Relaxed structures from a DFT study of Gd on Hf's site in HfO2 (P21/c)

They can include metastable forms and reference structures, such as a clean host or a free molecule. Learned potentials proposed many of the starting structures, and made any amorphous part.

A periodic cell (GdHf23O48, charge +1), relaxed in r2SCAN with forces of up to 0.31 eV/Å left:
72
Lattice="5.9776 -5.1817 -5.2301 5.9776 5.1817 -5.2301 3.3847 0 10.4407" pbc="T T T"
O 8.435 0.843 -7.055
Hf 10.166 -0.195 -6.779
Hf 7.301 2.374 -6.329
O 8.984 -1.688 -6.041
O 10.894 1.22 -5.336
O 6.127 3.804 -5.234
O 6.225 -1.27 -5.095
O 11.354 -1.262 -5.11
O 8.062 1.671 -4.46
Hf 9.877 -2.32 -4.188
Hf 9.785 2.761 -4.153
Hf 6.872 0.221 -3.707
Hf 12.015 0.23 -3.708
O 8.544 -0.999 -3.415
O 5.192 -3.781 -2.666
O 5.277 1.278 -2.725
O 10.432 1.313 -2.744
O 5.797 -1.331 -2.495
O 10.914 -1.314 -2.517
O 5.674 3.757 -2.47
O 7.72 -4.17 -1.87
O 7.647 0.893 -1.862
O 12.774 0.916 -1.836
Hf 9.334 -0.221 -1.545
Hf 14.449 -0.236 -1.536
Hf 4.318 -0.271 -1.445
Hf 6.454 -2.831 -1.1
Hf 6.459 2.362 -1.114
O 2.443 0.86 -0.959
O 3.082 -1.779 -0.821
O 8.133 -1.66 -0.771
O 8.117 3.514 -0.8
O 4.943 1.249 -0.128
O 9.984 1.267 -0.149
O 5.376 -1.268 0.112
O 10.459 -1.249 0.096
O 2.376 1.448 0.42
O 7.225 -3.478 0.788
O 7.205 1.71 0.79
O 12.253 1.788 0.814
Hf 8.894 -2.346 1.051
Hf 8.88 2.798 1.058
Gd 0.815 0.129 1.484
Hf 6.012 0.213 1.524
Hf 11.112 0.244 1.495
O 2.692 -0.979 1.846
O 7.707 -0.879 1.822
O 12.825 -0.837 1.75
O 7.752 4.318 1.819
O 9.744 -3.83 2.484
O 4.444 1.36 2.45
O 9.525 1.369 2.484
O 4.995 -1.334 2.719
O 9.991 -1.272 2.693
O 10.084 3.886 2.676
O 6.728 0.905 3.413
Hf 3.347 -0.221 3.633
Hf 8.415 -0.161 3.69
Hf 5.59 -2.801 4.109
Hf 10.555 -2.632 4.091
Hf 5.542 2.399 4.126
O 7.223 3.483 4.412
O 7.254 -1.635 4.483
O 9.059 -3.813 5.039
O 9.098 1.225 5.113
O 3.99 1.256 5.07
O 4.468 -1.262 5.274
O 6.264 1.714 6.086
Hf 7.981 -2.343 6.35
Hf 7.985 2.771 6.297
Hf 5.061 0.141 6.6
O 6.795 -0.762 7.154
